Simulation summary

## orthorhombic InB4N5 (space group Imm2, no. 44)
GGA-PBEsol results
mean atomic volume: 7.3 Å^3/atom

## hexagonal SrLiAs (space group P-6m2, no. 187)
optB88-vdW results
mean atomic volume: 24.4 Å^3/atom
measured: SrLiAs (Pnma): volume 23.13 Å³/atom (295 K, diffraction)

## tetragonal MgAg2SnSe4 (space group I-4, no. 82)
LDA results
formation energy per atom: -0.44 eV/atom

## Cu3Au-type TiPt3, under an applied pressure of 4 GPa
HSE results
remark: without LO-TO splitting
highest-frequency Γ mode without LO–TO splitting: 180 cm^-1

## PbSi2Ge3 (space group P3m1)
r²SCAN results
lowest ω_opt(Γ) (< 0 if imaginary): 25.40 cm^-1

## orthorhombic PbSeS (space group Pmn2_1, no. 31)
GGA-PBEsol results
remark: doubtful: the cell and its end members may not have kept one structure
energy relative to the composition-weighted average of PbSe2 and PbS2 in their Pnnm forms: 9.158 meV atom⁻¹

## tetragonal NiGe (space group P4/nmm, no. 129)
HISS results
mean atomic volume: 12.6 Å^3/atom
measured: NiGe (Pnma): volume 13.40 Å³/atom (diffraction)

## tetragonal AgHg2AlO4 (space group I-42m, no. 121)
HSE results
formation energy per atom: -1.01 eV/atom

## monoclinic Na2SnO3 (space group C2/c, no. 15)
GGA-PBEsol results
calculated minimum direct band gap: 1.990 eV

## orthorhombic Ag2O3 (space group Fdd2, no. 43), uniaxial strain ∥ [001]: +1.5%
SevenNet-l3i5+D3(BJ) (machine-learned potential) results
lowest ω_opt(Γ) (< 0 if imaginary): 92.52 cm^-1

## tetragonal HfTiCu4In2 (space group P4/mmm, no. 123)
HSE results
formation energy per atom: -0.18 eV/atom

## monoclinic CsRb2NbSe3Te (space group Cm, no. 8), uniaxial strain ∥ [010]: +1%
r²SCAN results
mean atomic volume: 40.2 Å^3/atom